| formula | space group | case | theory | remark | result | experimental value |
|---|---|---|---|---|---|---|
| TiAuZn2 | Fm-3m | - | r²SCAN | - | energy of formation -0.23 eV per atom | - |
| HfZr2C3 | P3m1 | ε_biax = -1.6% in the (0001) plane | r²SCAN | without LO-TO splitting | top optical phonon 688 cm⁻¹ | - |
| Pt2CuAl3 | P4/mmm | - | r²SCAN | - | lattice constant a 3.110 Å; lattice constant c 8.658 Å; density 10.60 g/cm³; mean distance to the nearest neighbour 2.622 Å; mean distance from Pt to its 8 nearest neighbours 2.645 Å | - |
| ordered Cd0.2Zn0.8Se0.8Te0.2 | R3m | ε_biax = -1.6% in the (11-20) plane | SOGGA | - | volume 23.8 Å³ per atom | - |
| orthorhombic silicon(IV) sulfide | - | uniaxial [100] strain of -1% | r2SCAN+D3(BJ) | - | volume 24.1 Å³ per atom | unstrained SiS2 (Ibam): volume 24.65 Å³/atom (diffraction) |
| Ag2Li2SrP2 | R-3m | - | MACE-MPA-0 (machine-learned potential) | - | elastic constant C44 25.25 GPa; Poisson's ratio (Hill average) 0.266; longitudinal speed of sound in a polycrystal 4.513 km/s; transverse speed of sound in a polycrystal 2.549 km/s; elastic Debye temperature 317.0 K | - |
| Si (elemental silicon) | - | - | r²SCAN | - | mean lattice thermal conductivity at 300 K 162.3 W/(m K); mean lattice thermal conductivity at 300 K with a single isotope of each element 172.4 W/(m K) | thermal conductivity 150 W/(m K) (diamond cubic, 300 K) |
| AgHg2InSeS3 | Cm | - | HSE | - | computed band gap 0.79 eV | - |